First-principles data

[r²SCAN+rVV10] CeTe2I2 (C2/m): incompressibility = 9 GPa
[Boltzmann equation in r²SCAN] chalcopyrite ZnSiAs2 (I-42d): Wigner coherence term as a fraction of the total lattice thermal conductivity at 300 K (r2SCAN, Boltzmann transport) = 0.72 %, κ_L anisotropy (max/min) at 300 K from the r²SCAN phonon BTE = 1.09, κ_lat along the lowest-conductivity axis (T = 300 K, BTE, r²SCAN) = 20.78 W/(m·K), mean phonon Γ/ω (r2SCAN, 300 K) = 0.5 %, directionally averaged lattice contribution to the thermal conductivity at 300 K (DFT, r2SCAN) = 22.02 W/(m·K); vs experiment: thermal conductivity = 14 W/(m K) (300 K)
[r²SCAN] (11-2) MgInF5 surface (C2/c): surface energy per unit area = 0.49 J/m²
[r²SCAN] Be2GeSiN4 (Pc): rigidity modulus = 171 GPa, Young's modulus = 409 GPa
[Boltzmann equation in r²SCAN+U, with W's mass set to 96] NiGaW2O8 (Pc), temperature: 300, mass of: W, mass: 96.0 (remark: without scattering by spins): κ_lat,b(300 K) from r²SCAN+U BTE calculations with the mass of one atomic species changed = 5.61 W/(m·K), c-axis lattice thermal conductivity at 300 K from the Boltzmann transport equation in r2SCAN+U with the atomic mass of one element modified = 6.26 W/(m·K)
[Meep, on r²SCAN] Y3Ag3Al8 (Immm): wire-grid polarisation extinction ratio for 193 nm light = 10.7 dB, pass-axis transmittance of the wire grid at 193 nm = 27 %
[r²SCAN, harmonic] PrCuZn (Pnma): lowest optical phonon frequency ω_opt(Γ) in r2SCAN (< 0 if imaginary) = 49 cm^-1, maximum Γ-point phonon frequency ω_max (r²SCAN, no non-analytic term correction) = 178 cm^-1, lowest r2SCAN phonon frequency at zone-boundary points q = G/2 (negative if imaginary) = 25 cm^-1, wavenumber of the largest imaginary mode at the r²SCAN level (written as negative, 0 if absent) = 0 cm^-1, maximum phonon energy ħω_max (r²SCAN) = 178 cm^-1, mode-averaged phonon frequency ω_avg from the r2SCAN meta-GGA = 112 cm^-1
[r²SCAN] TmNiGe (Pnma): volume = 16.9 Å³/atom
[r²SCAN+rVV10] (001) BaRhPb surface (C2/m): surface energy per unit area = 0.58 J/m²
[r²SCAN] (211) HgAuSeF surface (Pmma) (remark: perhaps lowered by a distortion): surface energy per unit area = 0.10 J/m²
[r²SCAN+rVV10] AgZnGaTe3 (Cm): formation energy per atom = -0.36 eV per atom
[a fit to the RPA's screening (on r²SCAN's bands)] Sr6CdHf(BO3)6 (R-3): inverse screening length = 1.43 Å⁻¹
[r²SCAN] Y3SiO (Pnma): incompressibility = 88 GPa
[Boltzmann equation in r²SCAN] Mg4ZnSe5 (R3m): Wigner coherence term as a fraction of the total lattice thermal conductivity at 300 K (r2SCAN, Boltzmann transport) = 0.93 %, κ_L anisotropy (max/min) at 300 K from the r²SCAN phonon BTE = 1.41, κ_lat along the lowest-conductivity axis (T = 300 K, BTE, r²SCAN) = 10.90 W/(m·K), average frequency-normalised phonon linewidth at 300 K (Boltzmann transport, r2SCAN) = 0.80 %
[r²SCAN+U] Li3V2(HPO4)2(PO4)2 (P1): calculated E_g^dir = 0.43 eV
[HSE] La2Be2O5 (lanthanum beryllate) (C2/c): calculated band gap E_g = 5.75 eV